Simulation summary

rhombohedral potassium magnesium carbonate (R$\bar{3}$m, no. 166) was studied in RPBE, where its atomic volume equals 14 Å3/atom.
Within BLYP, Ba6Al4(B6O13)(B6O14)(BO3)2 (P-1) is found to have an atomic volume of 13 Å3/atom. When Ba6Al4(B6O13)(B6O14)(BO3)2 (P-1) is measured, the volume is 12.44 Å³/atom (290 K, diffraction).